Within DFT (PBE), orthorhombic AlNi$_{9}$La$_{2}$ (Cmmm, #65) is found to have a lattice constant a of 5.043 Å, a lattice constant b of 8.607 Å and a lattice constant c of 8.035 Å.
monoclinic Li$_{2}$CO$_{3}$ (lithium carbonate) (C2/m, #12) was studied in DFT (PBE) (remark: without LO-TO splitting), where its top optical phonon equals 1447 cm⁻¹. Experimentally, Li2CO3 (C2/c) has a highest zone-centre phonon of 1468 cm⁻¹ (powder, ATR infrared spectroscopy).
Within DFT-LDA, rhombohedral Zr$_{4}$HfN$_{5}$ (R$\bar{3}$m, #166) is found to have a density of states within about 0.2 eV of the Fermi level of 0.341 states/eV per atom.
HfW (R-3m) was studied in MACE-MPA-0 (machine-learned potential), where its energy relative to the P4/mmm structure equals 26.67 meV/atom.
orthorhombic CdSeO$_{4}$ (cadmium selenate) (Cmcm, #63) was studied in r2SCAN+D3(BJ), where its theoretical smallest direct gap equals 2.594 eV.
tetragonal Cu$_{4}$NiCo$_{2}$Ir (P4/mmm, #123) was studied in DFT (PBEsol), where its density of states within about 0.2 eV of the Fermi level equals 1.002 states/eV per atom, its spin polarisation near the Fermi level equals -57.28 % and its largest spin moment on one atom equals 1.612 μB.
tetragonal FeZrRbAs$_{2}$ (I$\bar{4}$m2, #119) (spins ferromagnetic) was studied in DFT (PBEsol), where its theoretical band gap equals 0.00 eV.
Within DFT-LDA, cubic PbS (lead sulfide) (Fm$\bar{3}$m, #225) (on the lattice of PbSe) is found to have a theoretical band gap of 0.31 eV. In experiments on unstrained PbS (Fm-3m), the band gap is 0.41 eV (direct).
AlRe3 (R-3m) was studied in TPSS, where its density of states within about 0.2 eV of the Fermi level equals 0.721 states/eV per atom and its mean Fermi velocity equals 4.743 10⁵ m/s.
Within DFT-LDA, hexagonal CrPCl (P$\bar{6}$m2, #187) (at 6 GPa) is found to have a net moment of 0.70 μB per atom.
Within PET-MAD-S 1.6 (machine-learned potential), orthorhombic NbTl$_{3}$S$_{2}$Se$_{2}$ (Fmm2, #42) is found to have a shear modulus (Hill average) of 5.68 GPa, a Young's modulus (Hill average) of 15.74 GPa, a Poisson's ratio (Hill average) of 0.385, a longitudinal speed of sound in a polycrystal of 2.184 km/s, a transverse speed of sound in a polycrystal of 0.946 km/s and an elastic Debye temperature of 102.0 K.
monoclinic IrTi$_{3}$Si$_{4}$ (Pm, #6) was studied in DFT (PBE), where its volume equals 14.6 Å³ per atom.
Within r2SCAN meta-GGA, rhombohedral Au$_{4}$NaSb$_{2}$ (R$\bar{3}$m, #166) is found to have a volume of 22.8 Å³ per atom.
Within r2SCAN meta-GGA, monoclinic V$_{2}$Hf$_{2}$Si$_{3}$Ge (Pm, #6) (+2.4% biaxial strain in the (001) plane) is found to have a density of states within about 0.2 eV of the Fermi level of 0.543 states/eV per atom and a mean in-plane stress, positive in tension of 5.795 GPa.
tetragonal AlFeCo$_{2}$ (P4/mmm, #123) was studied in DFT (PBEsol), where its net moment equals 1.26 μB per atom. Measurements on AlFeCo2 (L2_1, Fm-3m) find a saturation moment per atom of 1.23 μB.
hexagonal BiCa$_{2}$Br (P$\bar{6}$m2, #187) was studied in r2SCAN meta-GGA, where its theoretical band gap equals 0.43 eV.